DFT results

When MoN₅Ti₄ [P6̄m2] is calculated with PET-OMat-S (machine-learned potential), the heat of formation is -1.32 eV/atom.

We ran PBE+D3(BJ) on Cu₂HN [R3m] and found that its D(E) averaged from about 0.2 eV below to about 0.2 eV above EF is 0.161 states/eV per atom and its Fermi velocity averaged over the Fermi surface is 2.058 10⁵ m/s.

We ran LDA on antimony selenobromide [Pnma] (remark: doubtful: it includes the strain energy of another functional's geometry) and found that its heat of formation is -0.57 eV/atom.

When cubic perovskite yttrium orthoaluminate (P = 2.5 GPa) is calculated with SevenNet-l3i5 (machine-learned potential), the atomic volume is 10.2 Å³/atom. Experimentally, YAlO3 (P63/mmc) at ambient pressure has a volume of 12.34 Å³/atom (diffraction).

When strontium magnesium tungstate [I4/m] ((001)-plane biaxial strain: -3%, cell clamped out of plane) is calculated with PBEsol, the calculated band gap is 3.29 eV. Experimentally, unstrained Sr2MgWO6 (I4/m) has a band gap of 3.6 eV (powder, diffuse reflectance).

We ran PBEsol on ordered Sn₀.₂Si₀.₈C [Cm] (+1% uniaxial strain parallel to [010]) and found that its maximum first-shell C–neighbour separation r_max is 2.154 Å and its average Poisson strain is -0.170 %.

When AlN₂Y [R3m] is calculated with PET-OMat-S (machine-learned potential), the heat of formation is -1.22 eV/atom.

We ran PBE on CoFe₂Ga [Fm3̄m] and found that its magnetization M is 1.42 μB per atom. As measured, CoFe2Ga (Fm-3m) has a saturation moment per atom of 1.27 μB (L2_1).

When Ge₃Pd₆Si₃Ti [P6̄m2] is calculated with PET-OMat-S (machine-learned potential), the atomic volume is 16.1 Å³/atom.

When B2 NiTi is calculated with r²SCAN, the D(E) averaged from about 0.2 eV below to about 0.2 eV above EF is 1.267 states/eV per atom and the Fermi velocity averaged over the Fermi surface is 3.579 10⁵ m/s.

When Hf₄S₂Se₃Te₃ [P3m1] is calculated with PBE+D3(BJ), the atomic volume is 25.2 Å³/atom.

When boron phosphide [P6₃/mmc] is calculated with rev-vdW-DF2, the lowest zone-center optical phonon frequency (negative if imaginary) is 43.76 1/cm.